HSE12 predicts that MgSc2O (No. 166) has an elastic constant C13 of 33.19 GPa, an elastic constant C33 of 167.9 GPa, an elastic constant C44 of 39.74 GPa, a Poisson's ratio (Hill) of 0.243, a vL (polycrystal) of 6.978 km s⁻¹ and a S-wave velocity of the polycrystalline material of 4.066 km s⁻¹.

r²SCAN+D3(BJ) gives beta-O (remark: doubtful) an effective mass of electrons of 3.44 m₀.

DFT (r2SCAN) predicts that Mg2Mo4NiRh5 (No. 139) ((001)-plane biaxial strain: +2%, cell clamped out of plane) has a mean nearest-neighbour distance of 2.706 Å, a shortest Ni–neighbor distance in the first coordination shell of 2.752 Å and a distance from nickel to the furthest atom in its first coordination sphere of 2.839 Å.

DFT (LDA) gives Mo3VSe3Te5 (P3m1) a theoretical electronic band gap of 0.00 eV.

PBEsol+DMFT gives Co2Al3Ni3 (No. 6) a max. long-lived d moment (PM state) of 0.471 Bohr magnetons, a largest unscreened (instantaneous) d-shell local moment of 1.424 Bohr magnetons and a quasiparticle mass renormalization of 1.682.

DFT (r2SCAN) gives BaRu2SiP (No. 107) (under uniaxial strain of -3% in the [001] direction, other dimensions fixed) a mean nearest-neighbour distance of 2.538 Å, a shortest Ru–neighbor distance in the first coordination shell of 2.308 Å and a distance from ruthenium to the furthest atom in its first coordination sphere of 2.342 Å.

When LaSb (Fm-3m) is measured, the formation enthalpy is -261.1 kJ/mol (300 K, direct-reaction isoperibol calorimetry). BEEF-vdW gives LaSb (No. 123) a ΔEf of -1.01 eV per atom.

DFT (LDA) gives a two-dimensional crystal of ZnI2 an ionisation energy of 6.11 eV.

optB88-vdW gives In4GaN4Sb (No. 160) (same cell size and shape as In4AlN4Sb) a density of states within about 0.2 eV of the Fermi energy of 0.141 states/eV per atom.

DFT (r2SCAN) predicts that FePt3Zn2 (No. 123) has a density of states within about 0.2 eV of the Fermi energy of 0.434 states/eV per atom, a near-EF spin polarization of -37.53 % and a maximum atom-resolved spin moment of 3.424 Bohr magnetons.

DFT (PBEsol) gives NpCuPO (No. 129) (+2.4% [001] uniaxial strain) a net spin moment of 0.76 μB/atom.

DFT (r2SCAN) predicts that Nb2Co3Sn2 (R3m) has a net spin moment of 0.43 μB/atom.